Calculated properties

[DFT-r2SCAN] Ta2Ru5Co (space group #123), neutral Ta vacancy (next to 4 Co and 8 Ru), 32-atom cell (remark: doubtful: the cells may be in different spin or electronic states, so their differences needn't come from the stated change): near-Fermi-level density of states (DOS, window half-width ≈ 0.4 eV) = 1.046 states/eV per atom, net spin magnetic moment per cell = 8.764 μB
[PET-OMat-S (machine-learned potential)] MoRu4Co (space group P-6m2), (11-20) surface, 8.1 Å film: E_surf = 2.79 J/m2
[B3LYP] Y3InO6 (space group #148), Hg substitutional on In (site 2 of 2), 1 in 4: theoretical max. energy gap near E_F = 3.753 eV, theoretical HOMO-LUMO gap = 0.000 eV, net spin magnetic moment per cell = 1 μB, largest atomic spin magnetic moment = 0.159 μB [experiment: Y1.5In0.5O3 (alloy, Ia-3): band gap 4.7 eV (film, UV-vis transmission)]
[DFT-PBEsol] digallium pentatelluride (space group #87), Nb substitutional on Ga, 12.5% Nb: net spin magnetic moment per cell = 1.927 μB, largest atomic spin magnetic moment = 1.173 μB
[DFT-PBEsol] zinc-blende ZnSe, Te substitutional on Se, 1 in 16: substitution energy = 0.67 eV
[HISS] CoPdSb2(10-10) surface (space group #164), 13.7 Å film: theoretical energy band gap = 0.00 eV
[DFT-HSE06] In2Ga2N3As (space group R3m), Mg substituting for In (4-fold site), 1 in 8: near-Fermi-level density of states (DOS, window half-width ≈ 0.4 eV) = 0.051 states/eV per atom
[DFT-PBEsol] VMoSi (space group #189): minimum optical phonon frequency ω_min at the Γ point (imaginary modes negative) = 102.0 cm-1
[TM] Tl4ZrSe4 (space group #12), 2D form, 1 layer (remark: doubtful: it includes the strain energy of another functional's geometry): ΔE_f = -0.63 eV per atom
[r²SCANh] Rb2MgMnF6 (space group Fm-3m): theoretical max. energy gap near E_F = 5.360 eV, theoretical HOMO-LUMO gap = 5.360 eV, largest atomic spin magnetic moment = 4.473 μB
[vdW-DF] La2Ni2GeP (space group #38): near-Fermi-level density of states (DOS, window half-width ≈ 0.4 eV) = 0.696 states/eV per atom
[r²SCAN+SOC] ZrCuGeAs(100) surface (space group #129), 5.5 Å film (remark: doubtful: it includes the strain energy of another functional's geometry): E_surf = 1.69 J/m2
[SCAN] MgMn5O8 (space group #119) (remark: not the ground state): largest atomic spin magnetic moment = 4.433 μB
[DFT-r2SCAN] Sc5RuAu4(101) surface (space group #123), 12.9 Å film: vacuum work function = 3.60 eV
[DFT-r2SCAN] LaPt4Zn (space group F-43m), neutral La vacancy, 24-atom cell: average outward displacement of the defect's nearest neighbors = -0.339 Å, maximum atomic displacement in the host lattice = 1.244 Å
[TM] RuCo6Rh2 (space group #71): near-Fermi-level density of states (DOS, window half-width ≈ 0.4 eV) = 1.613 states/eV per atom
[DFT-PBEsol] RuNi3Cu2(11-20) surface (space group #156), 5.1 Å film: E_surf = 2.51 J/m2
[DFT-PBEsol] MgCuMn3O8 (space group #12), Sb substitutional on Mn (site 1 of 2), 1 in 6: cell parameter a = 10.45 Å, b-axis lattice constant = 5.667 Å, cell parameter along the c axis = 5.791 Å, average distance from the dopant site to its 6 nearest neighbors = 2.031 Å, change in cell volume per atom = 7.813 %
[HLE17] ZrSnS4 (space group #12): theoretical max. energy gap near E_F = 1.326 eV, theoretical HOMO-LUMO gap = 1.326 eV
[BEEF-vdW] Sc4GaGeC2 (space group #187): theoretical energy band gap = 0.00 eV
[DFT-PBEsol] Y4ScAu5 (space group P4/mmm): near-Fermi-level density of states (DOS, window half-width ≈ 0.2 eV) = 0.661 states/eV per atom
[DFT-PBEsol] Mg6CoSn2 (space group P-62m), neutral Sn interstitial, 27-atom cell: near-Fermi-level density of states (DOS, window half-width ≈ 0.4 eV) = 0.402 states/eV per atom, near-E_F spin polarization = -5.07 %, net spin magnetic moment per cell = 0.676 μB, largest atomic spin magnetic moment = 0.442 μB
[DFT-HSE06] orthorhombic zinc silicon nitride, Sb substitutional on Si, 1 in 8: theoretical max. energy gap near E_F = 2.481 eV, theoretical HOMO-LUMO gap = 0.865 eV, net spin magnetic moment per cell = 1 μB, largest atomic spin magnetic moment = 0.193 μB
[DFT-PBEsol] NiSe (space group P42/mnm), (001) surface, 10.7 Å film: near-Fermi-level density of states (DOS, window half-width ≈ 0.2 eV) = 0.817 states/eV per atom
[r²SCAN+rVV10] iron(III) fluoride (space group #141), Pb substitutional on Fe, 1 in 8: substitution energy = 2.23 eV
[DFT-r2SCAN] BeP2 (space group P41212), (001) surface, 8.5 Å film: electron affinity (EA) = 4.13 eV
[DFT-r2SCAN] MgCd3S4 (space group #156), Be substitutional on Mg, 1 in 4: substitution energy = 1.65 eV
[SG4] In4Ga4SSe7 (space group #8), Cd substitutional on Ga (site 1 of 4), 1 in 8 (remark: doubtful: it includes the strain energy of another functional's geometry): substitution energy = 0.87 eV
[DFT-PBEsol] Nb3Ru (space group #223), neutral Nb vacancy, 32-atom cell: near-Fermi-level density of states (DOS, window half-width ≈ 0.4 eV) = 0.850 states/eV per atom
[DFT-r2SCAN] Na2NiFeF7 weberite, Ga substitutional on Ni, 1 in 4 (remark: not the ground state): cell parameter a = 7.245 Å, b-axis lattice constant = 10.24 Å, cell parameter along the c axis = 7.386 Å, average distance from the dopant site to its 6 nearest neighbors = 1.879 Å, change in cell volume per atom = -0.017 %
[DFT-r2SCAN] LiFeTi2O6 (space group #146) (remark: not the ground state): ΔE_f = -2.76 eV per atom
[PET-OMAD-S (machine-learned potential)] Sn3Ge5Si4 (space group #8), Al substitutional on Ge (site 5 of 5), 1 in 15: substitution energy = 0.25 eV